Formula & Symmetry & Case & Method & Result & measured \\
\hline
PtIn2 & Fm-3m & compare: mixture & RPBE & volume V from the Hammer–Hansen–Nørskov functional (RPBE) 23.28 Å³ per atom; E_form (GGA-RPBE) -0.465 eV/atom & volume = 21.48 Å³/atom (diffraction) \\
YNiSi & Pnma & compare: structure & RPBE & volume V from the Hammer–Hansen–Nørskov functional (RPBE) 17.58 Å³ per atom; E_form (GGA-RPBE) -0.800 eV/atom & - \\
PtSbS & P2_13 & compare: mixture & RPBE & volume V from the Hammer–Hansen–Nørskov functional (RPBE) 21.10 Å³ per atom; E_form (GGA-RPBE) -0.334 eV/atom & - \\
V5Ge3 & I4/mcm & compare: elements & RPBE & volume V from the Hammer–Hansen–Nørskov functional (RPBE) 14.19 Å³ per atom; E_form (GGA-RPBE) -0.348 eV/atom; RPBE max. site moment 0.00 μ_B & formation enthalpy = -331.8 kJ/mol (tetragonal, 298 K); V5Ge3 (P63/mcm): volume = 14.23 Å³/atom (diffraction) \\
Mg2NCl & R-3m & compare: mixture & RPBE & volume V from the Hammer–Hansen–Nørskov functional (RPBE) 14.84 Å³ per atom; E_form (GGA-RPBE) -1.016 eV/atom & - \\
IrGa3 & P4_2/mnm & compare: mixture & RPBE & volume V from the Hammer–Hansen–Nørskov functional (RPBE) 18.55 Å³ per atom; E_form (GGA-RPBE) -0.341 eV/atom & formation enthalpy = -165 kJ/mol (298 K, direct synthesis calorimetry) \\
MnFe3Co4 & Im-3m & compare: elements & RPBE & volume V from the Hammer–Hansen–Nørskov functional (RPBE) 11.96 Å³ per atom; E_form (GGA-RPBE) -0.102 eV/atom; RPBE max. site moment 3.11 μ_B & - \\
La3SnI3 & I4132 & compare: elements & RPBE & volume V from the Hammer–Hansen–Nørskov functional (RPBE) 41.81 Å³ per atom; E_form (GGA-RPBE) -1.196 eV/atom & - \\
Hf5TaOs4 & P4/mmm & compare: mixture & RPBE & volume V from the Hammer–Hansen–Nørskov functional (RPBE) 18.20 Å³ per atom; E_form (GGA-RPBE) -0.497 eV/atom & - \\
rocksalt HfN & - & compare: structure & RPBE & volume V from the Hammer–Hansen–Nørskov functional (RPBE) 11.96 Å³ per atom; E_form (GGA-RPBE) -1.464 eV/atom & volume = 11.53 Å³/atom (diffraction), formation enthalpy = -88.2 kcal/mol (B1, 298 K) \\
Th2GeN2 & I4/mmm & compare: mixture & RPBE & volume V from the Hammer–Hansen–Nørskov functional (RPBE) 22.16 Å³ per atom; E_form (GGA-RPBE) -1.153 eV/atom; RPBE max. site moment 0.30 μ_B & - \\
Y3InN & Pm-3m & compare: mixture & RPBE & volume V from the Hammer–Hansen–Nørskov functional (RPBE) 22.99 Å³ per atom; E_form (GGA-RPBE) -0.938 eV/atom & - \\
Co2FeGa & Fm-3m & compare: elements & RPBE & volume V from the Hammer–Hansen–Nørskov functional (RPBE) 12.02 Å³ per atom; E_form (GGA-RPBE) -0.217 eV/atom; RPBE max. site moment 2.82 μ_B & volume = 11.80 Å³/atom (diffraction), formation enthalpy = -103 kJ/mol (give or take 0.027, at 298 K, by direct synthesis calorimetry) \\
cubic antiperovskite K3OBr & - & compare: mixture & RPBE & volume V from the Hammer–Hansen–Nørskov functional (RPBE) 31.67 Å³ per atom; E_form (GGA-RPBE) -1.260 eV/atom & - \\
Li3Sc(BO3)2 & P2_1/c & compare: elements & RPBE & volume V from the Hammer–Hansen–Nørskov functional (RPBE) 10.24 Å³ per atom; E_form (GGA-RPBE) -2.469 eV/atom & volume = 9.69 Å³/atom (293 K, diffraction) \\
MgPd2Sn2 & P-3m1 & compare: elements & RPBE & volume V from the Hammer–Hansen–Nørskov functional (RPBE) 20.94 Å³ per atom; E_form (GGA-RPBE) -0.518 eV/atom & - \\